Compound  Symmetry  Case  experiment  Functional  Remark  Volume [Å³ per atom]
GeSiC2  R3m  -  -  MACE-MPA-0 (machine-learned potential)  -  12
NaH2Sb3O9  P-1  -  -  SevenNet-l3i5 (machine-learned potential)  -  14
silver antimonide (Ag3Sb)  P-6m2  -2% equibiaxial strain in (0001)  unstrained Ag3Sb (Pmm2): volume = 18.69 Å³/atom (diffraction)  PET-MAD-S 1.6 (machine-learned potential)  -  20
AsF5  I4/m  +1.6% equibiaxial strain in (001)  unstrained AsF5 (P63/mmc): volume = 15.42 Å³/atom (diffraction)  PBE+D3(BJ)  doubtful  14
ferroelectric LiNbO3  -  +2% uniaxial deformation along [11-20]  unstrained LiNbO3 (R3c): volume = 10.62 Å³/atom (diffraction)  DFT (PBEsol)  -  11
strontium hafnium zirconium oxide (Sr3Hf2ZrO9)  P-3m1  -  -  DFT (PBEsol)  -  14
tin lead sulfide (Sn3PbS4)  Pm-3m  -  -  PET-OMAD-S (machine-learned potential)  -  24
niobium antimonide (NbSb2)  C2/m  +0.8% equibiaxial strain in (010)  unstrained NbSb2 (C2/m): volume = 22.25 Å³/atom (130 K, diffraction)  MACE-MPA-0 (machine-learned potential)  -  23
calcium fluoride (CaF2)  P42/mnm  +3.6% equibiaxial strain in (001)  unstrained CaF2 (Fm-3m): volume = 13.50 Å³/atom (100 K, diffraction)  DFT (PBE)  -  17
Hg4Te3Se  P-43m  -  -  DFT-LDA  -  32
NbZrCN  P4/mmm  P = 16 GPa  -  DFT (PBEsol)  -  11
potassium lithium telluride (KLiTe2)  P63/mmc  P = 3 GPa  -  r2SCAN meta-GGA  -  31
CuPt-ordered GaAlAs2  -  -1.5% uniaxial deformation along [0001]  -  DFT (PBE)  -  23
Li2TaNbO6  C2  +1% biaxial strain in the (100) plane  -  r2SCAN meta-GGA  -  12
cubic GeS  Fm-3m  -  GeS (Pnma): volume = 20.48 Å³/atom (diffraction)  DFT (PBEsol)  -  19
lithium copper sulfide (LiCuS)  P63/mmc  -  -  PBE+D3  -  14
HfSn3S7Se  P3m1  P = 3 GPa  -  PBE+D3(BJ)  -  21
barium zirconium tin oxide (Ba2ZrSnO6)  P4/mmm  -  -  rSCAN  -  14
tetragonal perovskite BaTiO3  -  -1.2% uniaxial deformation along [001]  unstrained BaTiO3 (P4mm): volume = 12.85 Å³/atom (diffraction)  rigid-ion Morse (force field)  doubtful  13
cubic SrSnO3  -  -  SrSnO3 (Pnma): volume = 13.07 Å³/atom (diffraction)  DFT (PBEsol)  -  13
niobium phosphide (NbP)  P-6m2  -  -  revPBE  -  16
3R-MoS2  R3m  +0.75% equibiaxial strain in (0001)  unstrained MoS2 (R3m): volume = 17.73 Å³/atom (diffraction)  rev-vdW-DF2  -  18
potassium zinc arsenide (K4ZnAs2)  R-3m  -  volume = 36.67 Å³/atom (293 K, diffraction)  PET-MAD-S 1.6 (machine-learned potential)  -  36
cubic double perovskite ScPb2SbO6  -  +3% equibiaxial strain in (001)  -  SevenNet-l3i5 (machine-learned potential)  -  14